Simulation summary

formula	symmetry	case	theory	result	measured
TlPbAcCl6	Imm2	-	HSE06	calculated band gap 4.45 eV	-
TiNbAu	P4/nmm, No. 129	-	PBEsol	resistivity at 300 K of a square wire 8 nm wide 29.2 μΩ cm	-
Zn4Ge3Mo3O16	Pmc21	-	r2SCAN	density 6.13 g/cm³; energy above competing phases 18 meV/atom; cohesive energy 4.94 eV/atom	-
BaTaS₃	P6₃/mmc, No. 194	-	r2SCAN+rVV10	density 5.94 g/cm³; cohesive energy 5.74 eV/atom; states at Fermi level 0.22 per eV per atom	density = 5.8 g/cm³ (hexagonal, BaVS3 type)
Ba₃Ga₂N₄	Pnna, No. 52	gap: HSE06, wavelength: 589, thickness: 500	r2SCAN with independent particles and HSE06's gap	spread of the onset of absorption between polarisations 0.18 eV; absorption coefficient at 589 nm 0.00 per μm; limiting solar efficiency of a film 500 nm thick 5.2 %; electronic permittivity by independent particles 5.99	-
Y2B3C2	Cmmm	-	r2SCAN	volume 12.1 Å³/atom	volume = 12.16 Å³/atom (diffraction)
Rb2Zr3Se5	P-3m1	-	r2SCAN+rVV10	density 5.49 g/cm³; energy above competing phases 72 meV/atom; cohesive energy 4.83 eV/atom; states at Fermi level 0.35 per eV per atom	-
NaTcSiO₆	F4̄3m, No. 216	-	r2SCAN	volume 10.5 Å³/atom	-
Cs₄BeN₂	R3̄m, No. 166	non-spin-polarized	r2SCAN+rVV10	density 4.91 g/cm³; cohesive energy 2.48 eV/atom	-
PbHg₂F₆	I4/mmm, No. 139	-	r2SCAN	calculated band gap 1.65 eV	-
NaTmTl₂	Fm3̄m, No. 225	-	PBEsol, quasi-harmonic to first order	mean linear thermal expansion at 300 K by PBEsol 19.5 10⁻⁶/K; mean Grüneisen parameter at 300 K by PBEsol 1.56	-
Ag₂BiI₅	I4/m, No. 87	-	r2SCAN+rVV10	density 5.98 g/cm³; energy above competing phases 53 meV/atom; cohesive energy 2.36 eV/atom	-